DFT results

Experiment gives SnSSe (alloy, P-3m1) a band gap of 1.59 eV (nanostructure, diffuse reflectance).
Task: estimate the PBE0@PBE result for SnSSe [P3m1, no. 156].
Answer: theoretical largest energy gap near the Fermi level 1.722 eV and theoretical energy separation between the highest filled and lowest empty states 1.722 eV

In the lab, undoped ZnTe (F-43m) shows a band gap of 2.26 eV.
Task: estimate the PBE result for indium replacing zinc in zincblende ZnTe (1 in 16).
Answer: theoretical largest energy gap near the Fermi level 0.868 eV and theoretical energy separation between the highest filled and lowest empty states 0.000 eV